Computed values

With LDA, we obtain for IrPTe (space group P2_13) a mean atomic volume of 18.1 Å³/atom. With optB86b-vdW, we obtain for InPt5 (space group P-62m) a mean atomic volume of 16.1 Å³/atom. With PET-MAD-S 1.6 (machine-learned potential), we obtain for Pb4GeS3Se2 (space group I4mm) a mean atomic volume of 26.9 Å³/atom. Calculations on Zn2PbO4 (space group Fd-3m) with HSEsol+SOC yield a mean atomic volume of 11.8 Å³/atom. Calculations on Cd6SSe5 (space group C2/m) with PBEsol yield a mean atomic volume of 21.8 Å³/atom. With r2SCAN, we obtain for AlZn2CuTe4 (space group I-42m) a mean atomic volume of 28.0 Å³/atom. With r2SCAN+D3(BJ), we obtain for AgNCO (space group P2_1/m) a mean atomic volume of 14.1 Å³/atom. Measurements on it find a volume of 14.89 Å³/atom (diffraction). Calculations on ZnSb2Se (space group R3m) with r2SCAN+D3(BJ) yield a mean atomic volume of 28.6 Å³/atom. Calculations on CsBrF2 (space group Pnnm) with SevenNet-0 (machine-learned potential) (remark: doubtful: it relaxed to a cell whose proportions differ from the given one's by over 8%) yield a mean atomic volume of 29.2 Å³/atom. With SevenNet-l3i5 (machine-learned potential), we obtain for Mg3ZnO4 (space group P4/mmm) a mean atomic volume of 9.8 Å³/atom. Calculations on ZnBeO2 (space group I-42d) (+0.5% (100) biaxial strain) with PET-OMAD-S+D3(BJ) (machine-learned potential) yield a mean atomic volume of 8.8 Å³/atom. With PBEsol, we obtain for Tl4InBr3I2 (space group C2/m) a mean atomic volume of 37.3 Å³/atom. With r2SCAN, we obtain for RhCuMo2 (space group Pmm2) a mean atomic volume of 14.1 Å³/atom. Calculations on RuGe2 (space group I4/mcm) with PET-OMat-S (machine-learned potential) yield a mean atomic volume of 15.8 Å³/atom. With PBEsol, we obtain for In4Ga3P3As4 (space group R3m) (-1.5% uniaxial strain along [0001]) a mean atomic volume of 24.4 Å³/atom. Calculations on Sn2GeS2Se4 (space group P3m1) with r2SCAN+D3(BJ) yield a mean atomic volume of 24.0 Å³/atom. Calculations on Ir2InAl (space group P4/mmm) with PBEsol yield a mean atomic volume of 15.0 Å³/atom. With LDA, we obtain for Ag2ZnSiS4 (space group Pc) (-2% uniaxial strain along [001]) a mean atomic volume of 19.8 Å³/atom. Calculations on AlRu4Ta3 (space group Cmmm) with PBEsol yield a mean atomic volume of 14.9 Å³/atom. With PBEsol, we obtain for InAl6Sb7 (space group R3m) a mean atomic volume of 29.9 Å³/atom. Calculations on 2H-AlCuO2 (space group P6_3/mmc) ([1-100] axis strained uniaxially by -1.5%) with MS-B86bl yield a mean atomic volume of 10.0 Å³/atom. Experimentally, unstrained AlCuO2 (P63/mmc) has a volume of 9.99 Å³/atom (diffraction). With HSE06, we obtain for PdCs2O2 (space group Cmc2_1) a mean atomic volume of 20.8 Å³/atom. With r2SCAN, we obtain for HgCuAgGeSe4 (space group I-4) a mean atomic volume of 24.8 Å³/atom. Calculations on Al4NP3 (space group Cm) with PBEsol yield a mean atomic volume of 17.4 Å³/atom.